Crystal; Space group; System; Functional; Result; experiment
STe2Zn3; Cc; -; r²SCAN+rVV10; "theoretical density 5.37 g cm⁻³; decomposition energy (negative if stable) 34 meV atom⁻¹; cohesive energy 2.82 eV atom⁻¹"; -
F6VZr; Fm-3m; -; DFT-r2SCAN; volume 17 Å³ per atom; volume = 16.74 Å³/atom (diffraction)
As4MnRu; P2/m; -; r²SCAN+DMFT at 600 K with a fixed double counting, paramagnetic; "PM-state E_gap (DMFT) 0.0 eV; maximum DMFT instantaneous local moment √⟨m_z²⟩ 2.45 μ_B"; -
GeLi2MgO4; Pmn21; -; DFT-HSE06; computed VBM–CBM gap 5.8 eV; band gap = 5.47 eV (orthorhombic Pmn2_1, powder, 300 K, diffuse reflectance spectroscopy)
Ru2TaTi; Fm-3m; (331) surface plane; DFT-r2SCAN; γ_surf 2.5 J/m^2; -
MoZnAl2; I-4m2; -; DFT-r2SCAN; volume 14 Å³ per atom; -
Al6Ge5; R-3c; -; evGW0; computed VBM–CBM gap 0.9 eV; -
Fe3Sn; Pm-3m; -; DFT-r2SCAN; volume 14 Å³ per atom; Fe3Sn (P63/mmc): volume = 13.98 Å³/atom (diffraction)